DFT results

## lithium metatantalate (P-1)
r2SCAN meta-GGA results
volume per atom: 12.2 Å³ per atom
experiment: LiTaO3 (R3c): volume 10.56 Å³/atom (diffraction)

## Hf₂CoIrAs₂ (Pm)
r2SCAN meta-GGA results
volume per atom: 17.5 Å³ per atom

## Ca₃Cu₃(AsO₄)₄ (P2₁/c)
r2SCAN meta-GGA results
volume per atom: 13.2 Å³ per atom
experiment: volume 12.87 Å³/atom (diffraction)

## K₂BaPuO₆ (P2₁/c)
r2SCAN meta-GGA results
volume per atom: 17.7 Å³ per atom

## P2H (C2/m)
r²SCAN+rVV10 results
volume per atom: 16.9 Å³ per atom

## Y2MgCo5B2 (P4/mbm)
r2SCAN meta-GGA results
volume per atom: 12.9 Å³ per atom

## Cm₄VO₄Se₄ (C2/m)
r2SCAN meta-GGA results
volume per atom: 20.1 Å³ per atom

## RbNa₂GaI₄ (P2/m)
r²SCAN+rVV10 results
volume per atom: 37.2 Å³ per atom

## Y2(SeO3)3 (P63/m)
r2SCAN meta-GGA results
volume per atom: 18.6 Å³ per atom

## NaLiLa₂S₄ (Imma)
r2SCAN meta-GGA results
volume per atom: 24.9 Å³ per atom

## NaMnTiS₄ (P2/m)
r2SCAN meta-GGA results
volume per atom: 20.8 Å³ per atom

## CeTiV₂O₆ (P1)
r²SCAN+U results
volume per atom: 11.7 Å³ per atom

## KAg₂RhCl₆ (R-3)
r²SCAN+rVV10 results
volume per atom: 25.9 Å³ per atom

## Cs2US2Cl4 (C2/m)
r²SCAN+rVV10 results
volume per atom: 30.9 Å³ per atom

## Mn₂PtGa (P4/mmm)
r2SCAN meta-GGA results
volume per atom: 14.6 Å³ per atom

## CaNi₆Sb₄ (P-6m2)
r2SCAN meta-GGA results
volume per atom: 16.4 Å³ per atom

## La₂YbS₄ (I-42d)
r2SCAN meta-GGA results
volume per atom: 23.2 Å³ per atom

## CsCo2PuCl8 (R32)
r²SCAN+U+rVV10 results
volume per atom: 28.1 Å³ per atom

## Ho₂Nb₃Ge₄ (Pnma)
r2SCAN meta-GGA results
volume per atom: 18.7 Å³ per atom

## ZrNiCd (Cmcm)
r2SCAN meta-GGA results
volume per atom: 17.9 Å³ per atom

## sodium rhodizonate (NaC₃O₃)
r2SCAN meta-GGA results
volume per atom: 11.4 Å³ per atom
experiment: volume 11.64 Å³/atom (298 K, diffraction)

## Cs2PbGa3F12 (R-3m)
r2SCAN meta-GGA results
volume per atom: 16.5 Å³ per atom

## MgC2O4·2H2O (Fddd)
r²SCAN+rVV10 results
volume per atom: 9.7 Å³ per atom
experiment: volume 10.14 Å³/atom (290 K, diffraction)

## La₃YS₆ (R-3)
r²SCAN+rVV10 results
volume per atom: 28.8 Å³ per atom